| Crystal | Symmetry | Case | Method | Remark | Result | observed |
|---|---|---|---|---|---|---|
| matlockite-type SrFCl | - | - | r2SCAN+D3(BJ) | - | low-frequency dielectric constant 7.8 | static permittivity = 8.2 (in the basal plane) |
| TiSSe | - | two-dimensional (2D) nanosheet, +2.4% uniaxial strain in its plane, at right angles to a shortest lattice vector, other dimensions held | PBEsol | doubtful | DOS near E_F (about ±0.2 eV) 0.190 states/eV per atom | - |
| hexagonal-diamond Ge | - | - | PET-OMAD-S (machine-learned potential) | - | average volume per atom 22.8 Å^3/atom | Ge (Fd-3m): volume = 22.63 Å³/atom (298 K, diffraction) |
| wurtzite MgTe | - | - | MACE-MPA-0 (machine-learned potential) | - | bulk modulus B_0 34 GPa | - |
| tetragonal NaAgCl2 | P4/mmm | +0.8% biaxial strain in the (110) plane | PBEsol | without LO-TO splitting | highest-frequency Γ mode without LO–TO splitting 208 cm^-1 | - |
| trigonal ordered MoSe1.5Te0.5 | P3m1 | -2% biaxial strain in the (0001) plane | r2SCAN | - | computed lowest direct bandgap 1.296 eV | MoSe1.5Te0.5 (alloy, P63/mmc): optical gap = 1.42 eV (1 layer, photoluminescence peak) |
| 6H-SiC | P63mc | started as P63mc (form 2) | PET-MAD-S 1.6 (machine-learned potential) | doubtful: it includes the strain energy of another functional's geometry | enthalpy of formation -0.34 eV atom⁻¹ | formation enthalpy = -65.2 kJ/mol (6H, 298 K) |
| monoclinic ordered Ta0.6Nb0.4C | Cm | +1.5% uniaxial strain along [001] | SevenNet-l3i5 (machine-learned potential) | - | average volume per atom 11.8 Å^3/atom | - |
| tetragonal CuGaS2 | I-42d | on the lattice of CuGaSe2 | PBEsol | - | average nearest-neighbor distance 2.415 Å; average of the 4 shortest interatomic distances from the S site 2.416 Å | - |
| cubic La3InSi | Pm-3m | - | PBEsol | doubtful: it includes the strain energy of another functional's geometry | enthalpy of formation -0.19 eV atom⁻¹ | - |
| Al2AsSb | R3m | +1.5% biaxial strain in the (0001) plane | PBE+D3 | - | average volume per atom 27.1 Å^3/atom | - |
| monoclinic Pb6SeS5 | C2/m | -1.5% biaxial strain in the (010) plane | GLLB-SC | - | hole conductivity effective mass (directional harmonic mean) 0.170 m_0 | - |
| PbCaH4 | Pmn21 | - | SevenNet-l3i5 (machine-learned potential) | - | softest optical mode frequency at q = 0 (negative if unstable) 16.79 cm^-1 | - |
| AlGaV2Se8 | C2 | +1.5% biaxial strain in the (001) plane, other dimensions held | PBEsol | - | average nearest-neighbor distance 2.303 Å; shortest Se–neighbor distance in the first coordination shell 2.279 Å; longest Se–neighbour distance in the first coordination sphere 2.432 Å | - |
| wurtzite SiGe | P63mc | at 2 GPa | PET-OMat-S (machine-learned potential) | - | average volume per atom 21.4 Å^3/atom | - |
| 2H-MoTe2 | - | +1.5% uniaxial strain along [11-20] | rev-vdW-DF2 | - | average volume per atom 25.9 Å^3/atom | unstrained MoTe2 (P63/mmc): volume = 24.96 Å³/atom (diffraction) |
| Sn | Pm-3m | - | r2SCAN+D3(BJ) | - | DOS near E_F (about ±0.2 eV) 0.526 states/eV per atom; average v_F 13.61 10⁵ m/s | - |
| cubic perovskite SrTiO3 | - | +4.5% biaxial strain in the (001) plane | PBE | without LO-TO splitting | highest-frequency Γ mode without LO–TO splitting 501 cm^-1 | unstrained SrTiO3 (cubic perovskite, Pm-3m): highest zone-centre phonon = 546 cm⁻¹ (earlier experimental reports) |
| BeZn2S2Se | Imm2 | - | PBEsol | - | low-frequency dielectric constant 8.8 | - |
| trigonal VW3Se4Te4 | P3m1 | - | SevenNet-0 (machine-learned potential) | doubtful: it includes the strain energy of another functional's geometry | enthalpy of formation -0.40 eV atom⁻¹ | - |
| tetragonal KLaZr2O6 | I-42m | +1.2% biaxial strain in the (001) plane | r2SCAN+rVV10 | - | computed lowest direct bandgap 4.072 eV | - |
| wurtzite InSb | - | - | LDA | doubtful | elastic constant C44 17.74 GPa; Poisson's ratio from the Hill-averaged bulk and shear moduli 0.304; theoretical Vickers hardness (H_v, empirical model) 3.153 GPa; longitudinal wave velocity of the polycrystalline aggregate 3.572 km s⁻¹; transverse wave speed c_T in a polycrystalline solid 1.894 km s⁻¹; θ_D from the mean sound velocity 195.0 K | InSb (F-43m): Poisson's ratio = 0.298 (isotropic average of measured elastic constants), Knoop hardness = 2.16 GPa, longitudinal speed of sound = 3.59 km/s (293 K), transverse speed of sound = 1.91 km/s (293 K), Debye temperature = 207 K |
| monoclinic Sc2AlN3 | Cm | - | PBEsol | - | average of the 4 shortest interatomic distances from the Sc site 2.105 Å | - |
| VSnS4 | Cmmm | - | MACE-MPA-0 (machine-learned potential) | - | enthalpy of formation -0.42 eV atom⁻¹ | - |
| orthorhombic Au2O3 | Fdd2 | - | MS2 | - | computed lowest direct bandgap 1.626 eV | - |
| hexagonal AgAl | P-6m2 | - | PET-OMat-S (machine-learned potential) | - | enthalpy of formation -0.06 eV atom⁻¹ | - |
| CaIn2Si2 | P4mm | +1.5% uniaxial strain along [001] | PBEsol | doubtful | DOS near E_F (about ±0.2 eV) 0.164 states/eV per atom | - |
| hexagonal Cd2AsBr | P-6m2 | on the lattice of Cd2AsI | r2SCAN | - | average nearest-neighbor distance 2.927 Å; average of the 6 shortest interatomic distances from the Br site 3.245 Å | - |
| smithsonite (ZnCO3) | R-3c | at 20 GPa | PBEsol | - | conduction-band effective mass 0.76 m_0 | - |
| BaCaW2O8 | I-4 | on the lattice of BaSrW2O8 | LDA | doubtful | hole conductivity effective mass (directional harmonic mean) 2.401 m_0 | - |
| tetragonal Ba8As4OH2 | I4/mmm | on the lattice of Ba8Sb4OH2 | revPBE+D3(BJ) | - | computed lowest direct bandgap 0.759 eV | - |
| trigonal Hf2Si4CGe5 | P3m1 | - | PBEsol | doubtful: it includes the strain energy of another functional's geometry | enthalpy of formation 0.29 eV atom⁻¹ | - |